* calcium cadmium oxide CaCdO2 (#166): vdW-DF-cx volume 13.3 Å³ per atom
* lead cadmium tin selenide Pb2CdSnSe4 (#160), +0.8% strain applied along the [0001] axis: PBEsol volume 26.4 Å³ per atom
* La-Pd-Mg-Ga compound LaPdMgGa2 (#22): r2SCAN+SOC volume 20.8 Å³ per atom
* ordered Mg0.75Zn0.25O (#25), (001) plane strained biaxially by +1.5%: r²SCAN volume 11.2 Å³ per atom
* S (P3221), +0.75% uniaxial strain along [0001]: r2SCAN+D3(BJ) volume 24.1 Å³ per atom; vs expt.: unstrained S (Fddd): volume 25.76 Å³/atom (298 K, diffraction)
* niobium tin sulfide NbSn3S8 (#164), under 1 GPa pressure: rVV10 volume 22.5 Å³ per atom
* La-Y-Mg-Al compound LaYMgAl (#44): r2SCAN+SOC volume 27.1 Å³ per atom
* Ba2Cu (C2/m): r2SCAN+rVV10 volume 39.1 Å³ per atom
* HfTiRu2 (Fm-3m): SevenNet-0 (machine-learned potential) volume 15.9 Å³ per atom
* V-Pt-Ga compound VPtGa (#216): PET-OMAD-S (machine-learned potential) volume 16.5 Å³ per atom
* lithium silver bromide LiAg4Br5 (#87): PBEsol volume 22.5 Å³ per atom
* K3Cs3TeS2Se3 (#146): r²SCAN volume 40.5 Å³ per atom
* CdZn4STe4 (I-4): r²SCAN volume 27.6 Å³ per atom
* indium bismuth nitride In4BiN3 (#215): PBEsol volume 19.8 Å³ per atom
* cubic diamond (C), (110) plane strained biaxially by -1.2%: CAM-B3LYP volume 5.5 Å³ per atom; vs expt.: unstrained C (Fd-3m): volume 5.67 Å³/atom (323 K, diffraction)
* VBaAsO6 (#149): PET-OMAD-S (machine-learned potential) volume 13.8 Å³ per atom
* Zr-V-Li compound ZrVLi (#129), under 2.5 GPa pressure: SG4 volume 17.4 Å³ per atom
* ordered Ag3AuTe0.5Se1.5 (#146): r²SCAN volume 23.1 Å³ per atom
* barium strontium gold sulfide Ba4SrAu2S8 (#139): LDA volume 25.4 Å³ per atom
* NaICl2 (#194): HSE06 volume 33.1 Å³ per atom
* TiCrSiC3 (#156): HISS volume 11.5 Å³ per atom
* ZrTi3Si4 (Cm), -1% uniaxial strain along [100]: WC volume 15.4 Å³ per atom
* Sn5Pb3O12 (P1): MACE-MPA-0 (machine-learned potential) volume 15.5 Å³ per atom
* Hf2SiO (#194), (0001) plane strained biaxially by +1.5%: SG4 volume 14.4 Å³ per atom